First-principles data

Calculations on the (11-20) face of CdZnSeTe (space group R3m, #160) (thickness t = 8.8 Å) with PBEsol yield an ionization potential of 5.5 eV.
Calculations on ScTaRu2Si2 (scandium tantalum ruthenium silicide) (space group Pmn21, #31) with PBE yield a lattice constant a of 4.010 Å, a lattice constant b of 6.304 Å, a lattice constant c of 7.297 Å, a density of 8.718 g/cm³, a mean distance to the nearest neighbour of 2.535 Å and a shortest distance between two atoms of 2.420 Å.
Calculations on the (110) face of B3 ZnO (thickness t = 9.7 Å) with r2SCAN yield an electron affinity of 4.6 eV. In the lab, ZnO (P63mc) shows an electron affinity of 4.2 eV.
Calculations on the (11-20) face of InAlPAs (space group R3m, #160) (thickness t = 8.2 Å) with PET-MAD-S 1.6 (machine-learned potential) yield a surface energy of 0.7 J/m².
Calculations on the (11-20) surface of wurtzite GaSb (space group P63mc) (6.6 Å film) with PBE yield an electron affinity of 4.4 eV. Experimentally, GaSb (cubic, F-43m) has an electron affinity of 4.06 eV (300 K).
Calculations on Ag_Ru (site 2 of 3) in Ru-Ir compound Ru5Ir (space group P-6m2, #187) (20% Ag substitution) with PBE (remark: doubtful: the average over energy may be far from the value at the Fermi level itself, and can even change the other way) yield a density of states within about 0.4 eV of the Fermi level of 0.960 states/eV per atom.
With PBEsol, we obtain for a neutral Sb-on-Mn antisite (site 2 of 2) in BiMn2SbO6 (space group R3) (30-atom cell, from the pure elements) a defect formation energy of 2.7 eV.
Calculations on the (100) face of Nb2AsP (space group Imm2, #44) (thickness t = 10.1 Å) with r2SCAN (remark: doubtful: it includes the strain energy of another functional's geometry) yield a surface energy of 2.5 J/m².
Calculations on 2H delafossite CuAlO2 with PBEsol yield an energy of formation of -2.1 eV per atom.
With rSCAN, we obtain for Sn substituting for As in Al2PAs (space group P3m1) (1 in 9) (remark: doubtful: it includes the strain energy of another functional's geometry) a substitution energy of 2.9 eV.
With PBEsol, we obtain for the (010) face of PtPdSi (platinum palladium silicide) (space group C2/m, #12) (thickness t = 3.9 Å) a mean distance to the nearest neighbour of 2.386 Å, a distance between the film's outermost nuclei of 2.033 Å and a shortest distance between two atoms of 2.375 Å.
Calculations on a two-dimensional structure of orthorhombic SnS (space group Pnma, #62) (3 ML) with HSE06@PBE yield an electron affinity of 3.2 eV. Experiment gives SnS (Pnma) an electron affinity of 3.65 eV (single crystal, 300 K, XPS and IPES).
Calculations on vanadium at the molybdenum position in a sheet of MoSe2 (molybdenum selenide) (25% V substitution) with PBEsol (remark: doubtful: the moment doesn't fit the electron count, so bands are partly filled on this k-mesh) yield a net spin moment of the cell of 0.520 μB and a largest spin moment on one atom of 0.224 μB.
Calculations on Pb_Sn in Si4Ge3Sn (space group P3m1, #156) (1/4 substitution) with PBEsol yield a lattice constant a of 3.990 Å, a lattice constant c of 13.19 Å, a mean distance from the doped site to its 4 nearest neighbours of 2.583 Å and a change in volume per atom of 0.488 %.
With PBEsol, we obtain for the (001) surface of KF (space group Fm-3m) (13.6 Å film) an ionization potential of 6.0 eV. Measurements on KF (Fm-3m) find an ionisation energy of 10.44 eV (photoelectric threshold).
Calculations on WSSe (space group P-3m1, #164) with LDA yield a calculated widest gap near the Fermi level of 0.695 eV and a calculated gap between filled and empty levels of 0.695 eV. Measurements on WSSe (P3m1) find an optical gap of 1.9 eV (film, 1 layer, 0 K, photoluminescence).
With PBE+D3, we obtain for the (11-20) face of Ga2NAs (space group R3m, #160) (thickness t = 7.1 Å) an electron affinity of 4.3 eV.
Calculations on TaNbBr5Cl3 (space group P1) with PBE+D3(BJ) yield an energy of formation of -1.2 eV per atom.
With rev-vdW-DF2, we obtain for the (001) surface of rock-salt ScN (space group Fm-3m) (4.5 Å film) (remark: doubtful: it includes the strain energy of another functional's geometry) a surface energy of 1.5 J/m².
With MACE-MPA-0 (machine-learned potential), we obtain for the (100) surface of Mg2ZnO3 (space group C2/m) (6.4 Å film) a surface energy of 0.8 J/m².
Calculations on the (10-10) surface of RbC8 (space group P6/mmm) (8.6 Å film) with PBE yield a work function of 3.0 eV.
With SevenNet-l3i5 (machine-learned potential), we obtain for the (100) face of epsilon-Au3In (thickness t = 9.4 Å) a surface energy of 0.5 J/m².
Calculations on Cd_Zn in HgZnS2 (mercury zinc sulfide) (space group P3m1, #156) (1/9 substitution) with PBEsol yield a lattice constant a of 3.972 Å, a lattice constant c of 6.591 Å, a mean distance from the doped site to its 4 nearest neighbours of 2.535 Å and a change in volume per atom of 1.444 %.
Calculations on ScBS2O (space group Cc, #9) with MACE-MPA-0 (machine-learned potential) yield a shear modulus (Hill average) of 43.14 GPa, a Young's modulus (Hill average) of 112.0 GPa, a highest zone-centre vibration of the computed cell of 1190 cm⁻¹, a Poisson's ratio (Hill average) of 0.298, a longitudinal speed of sound in a polycrystal of 7.068 km/s and a transverse speed of sound in a polycrystal of 3.789 km/s.